DFT results

| crystal | symmetry | system | theory | result | lab value |
|---|---|---|---|---|---|
| Er1 Fe1 O3 | #62 | - | r2SCAN+D3 | ΔH_f -2.89 eV/atom | formation enthalpy = -1397 kJ/mol (compiled experimental thermochemistry) |
| Cu2 S4 Si1 Zn1 | #31 | r2SCAN-optimized structure | HSE06 with spin-orbit coupling | calculated VBM–CBM gap 2.67 eV | optical gap = 3.25 eV (orthorhombic wurtz-stannite, optical band edge) |
| Mn2SiO4 | Pnma | - | BLYP | modulus of elasticity in shear (isotropic) 24.5 GPa; Young's modulus (isotropic average) 68.2 GPa; effective isotropic Poisson ratio 0.394; C11 137 GPa; C12 78.0 GPa; C13 63.9 GPa | shear modulus = 53.1 GPa (single crystal, 295 K, Brillouin spectroscopy), Poisson's ratio = 0.32 (single crystal, 295 K, Brillouin spectroscopy) |
| chalcopyrite ZnSiP2 | I-42d | - | vdW-DF-cx | compression modulus 91 GPa | bulk modulus = 97.5 GPa (powder) |